Simulation summary

Crystal & Symmetry & System & Functional & Remark & Result & lab value \\
\hline
La$_6$CoO$_{12}$ & R$\bar{3}$ & - & r2SCAN & - & highest spin moment of any atom 1.967 μ_B & - \\
CaZn2P2 & P-3m1 & -3% biaxial strain in the (0001) plane & PBEsol & without LO-TO splitting & highest phonon wavenumber at q = 0 (without LO–TO splitting) 317 cm^-1 & - \\
CoPt & Pmma & - & HSE06 & - & heat of formation -0.46 eV per atom & CoPt (P4/mmm): formation enthalpy = -26.8 kJ/mol (ordered) \\
Cu4SnP10 & R3m & - & r2SCAN & - & unit cell dimension a 7.274 angstrom; lattice parameter c 17.76 angstrom; theoretical density 4.179 g cm⁻³; ⟨d$_{NN}$⟩ 2.236 angstrom & - \\
Ni$_5$PtB$_6$ & Cm & - & PET-OMat-S (machine-learned potential) & without LO-TO splitting & highest phonon wavenumber at q = 0 (without LO–TO splitting) 741 cm^-1 & - \\
BeZnPb$_2$P$_2$As$_2$ & P1 & - & HSE06 & - & theoretical energy gap 0.50 eV & - \\
ordered GaP$_{0.25}$As$_{0.25}$Sb$_{0.5}$ & Pmm2 & - & HISS & - & theoretical direct gap E$_g$,dir 1.330 eV; m$_h$* (harmonic average over directions) 0.151 m_0 & - \\
ordered In$_{0.4}$Ga$_{0.6}$P$_{0.8}$Sb$_{0.2}$ & R3m & (0001) plane strained biaxially by -1.6% & r2SCAN & - & unit cell dimension a 4.017 angstrom; lattice parameter c 50.54 angstrom; theoretical density 4.828 g cm⁻³; ⟨d$_{NN}$⟩ 2.423 angstrom; shortest In–neighbor distance in the first coordination shell 2.504 angstrom; distance from In to its farthest first-shell neighbor 2.559 angstrom & - \\
tetradymite-type Bi$_2$Te$_2$Se & - & +1.8% [11$\bar{2}$0]/[1$\bar{1}$00] shear strain & r²SCAN+D3(BJ) & without LO-TO splitting & highest phonon wavenumber at q = 0 (without LO–TO splitting) 155 cm^-1 & unstrained Bi2Te2Se (R-3m): highest zone-centre phonon = 157.7 cm⁻¹ (8 K, Raman scattering) \\
YCu$_2$Sn & I4/mmm & keeping the YRh$_2$Sn lattice & r²SCAN-L & - & theoretical energy gap 0.00 eV & - \\
Sc$_4$O & Pm$\bar{3}$m & - & r2SCAN & without LO-TO splitting & highest phonon wavenumber at q = 0 (without LO–TO splitting) 322 cm^-1 & - \\
ordered Cs$_{0.5}$Rb$_{0.5}$S & Imm2 & - & SevenNet-0 (machine-learned potential) & - & heat of formation -0.94 eV per atom & - \\
c-boron nitride & - & +0.75% [110]/[001] shear strain & non-SCC DFTB (tight binding) & without LO-TO splitting & highest phonon wavenumber at q = 0 (without LO–TO splitting) 889 cm^-1 & unstrained BN (zinc blende, F-43m): highest zone-centre phonon = 1055 cm⁻¹ (UV Raman) \\
Ca3BAsO3 & P63/mmc & - & r2SCAN & - & lowest zone-centre optic mode frequency (negative when imaginary) 84.28 cm^-1; isotropic average of the lattice thermal conductivity tensor at room temperature 3.294 W/(m K); phonon thermal conductivity perpendicular to the c-axis at room temperature 3.199 W/(m K); κ$_L$,c(300 K) 3.484 W/(m K); mean κ$_{lat}$ of the monoisotopic crystal at room temperature 3.331 W/(m K) & - \\
Hf$_2$ZnGa$_5$ & Cmmm & - & HISS+SOC & - & theoretical energy gap 0.00 eV & - \\
CsLuO$_2$ & P6$_3$/mmc & - & r²SCAN+D3(BJ)-ATM & - & lowest zone-centre optic mode frequency (negative when imaginary) 35.44 cm^-1; average high-frequency dielectric constant 3.945; directionally averaged long-wavelength refractive index 1.986; birefringence (n$_e$ − n$_o$) -0.049 & - \\
TaSi$_4$C$_5$ & Cm & - & PBEsol & - & near-Fermi-level density of states (DOS, window half-width ≈ 0.2 eV) 0.240 states/eV per atom & - \\
MgSc$_2$HfO$_6$ & R3 & - & GW (G₀W₀@HSE06) & - & theoretical direct gap E$_g$,dir 7.466 eV & - \\
NiAg$_3$ & P4/mmm & - & PBEsol & - & near-Fermi-level density of states (DOS, window half-width ≈ 0.2 eV) 0.621 states/eV per atom; average electron speed at the Fermi level 4.562 10⁵ m/s; arithmetic mean of the Voigt and Reuss shear moduli 40.20 GPa; VRH Young's modulus 109.9 GPa; elastic stiffness constant C$_{11}$ 194.6 GPa; elastic stiffness constant C$_{12}$ 90.61 GPa & - \\
YCu4Zn2 & I4/mmm & +2.25% biaxial strain in the (001) plane, other dimensions held & BLYP & - & near-Fermi-level density of states (DOS, window half-width ≈ 0.2 eV) 0.463 states/eV per atom & - \\
ordered Mg$_{0.25}$Cd$_{0.75}$S$_{0.75}$Se$_{0.25}$ & P3m1 & at p = 4 GPa & PET-MAD-S 1.6 (machine-learned potential) & - & lowest zone-centre optic mode frequency (negative when imaginary) 26.97 cm^-1 & - \\
CoCu$_7$ & Fmmm & - & LDA & - & theoretical energy gap 0.00 eV & - \\
NaLiLaScTe$_4$ & P2/m & - & PBEsol & - & volume per atom 29.0 A^3/atom & - \\
Ba$_3$As$_2$O$_8$ & R$\bar{3}$m & - & LDA & doubtful: it includes the strain energy of another functional's geometry & heat of formation -2.54 eV per atom & formation enthalpy = -3421.7 kJ/mol (298.15 K) \\
antifluorite dimagnesium carbide & - & (110) plane strained biaxially by +0.75% & AK13 & - & average high-frequency dielectric constant 8.008; directionally averaged long-wavelength refractive index 2.830 & - \\
Ca₃AuN & No. 221 & +2.4% uniaxial strain along [001] & PET-MAD-S 1.6 (machine-learned potential) & - & lowest zone-centre optic mode frequency (negative when imaginary) 60.31 cm^-1 & - \\
2H-tungsten disulfide & P6$_3$/mmc & (0001) plane strained biaxially by +1% & vdW-DF3-opt1 & - & volume per atom 18.1 A^3/atom & unstrained WS2 (P63/mmc): volume = 17.68 Å³/atom (diffraction) \\
ordered In$_{0.5}$Al$_{0.5}$Sb$_{0.25}$As$_{0.75}$ & P$\bar{4}$m2 & under uniaxial strain of +1.5% in the [001] direction & r2SCAN & - & volume per atom 27.1 A^3/atom & - \\
ordered Mg$_{0.2}$Zn$_{0.8}$Se$_{0.6}$Te$_{0.4}$ & Cm & (001) plane strained biaxially by -2% & r2SCAN & - & strain energy per atom 5.501 meV per atom; average of the two in-plane principal stresses (tension taken as positive) -1.735 GPa & - \\
NbBrCl & P3m1 & keeping the VBrCl lattice & rVV10 & doubtful: a missing or small moment may come from starting with too little spin, or none; without LO-TO splitting & highest phonon wavenumber at q = 0 (without LO–TO splitting) 243 cm^-1 & - \\
NbCoPd & Imm2 & - & PET-OMat-S (machine-learned potential) & doubtful & volume per atom 14.8 A^3/atom & - \\
MgLaAg$_2$ & R$\bar{3}$m & - & PBEsol & - & near-Fermi-level density of states (DOS, window half-width ≈ 0.2 eV) 0.775 states/eV per atom; average electron speed at the Fermi level 4.559 10⁵ m/s; arithmetic mean of the Voigt and Reuss shear moduli 22.51 GPa; VRH Young's modulus 59.93 GPa; elastic stiffness constant C$_{11}$ 101.0 GPa; elastic stiffness constant C$_{12}$ 48.00 GPa & - \\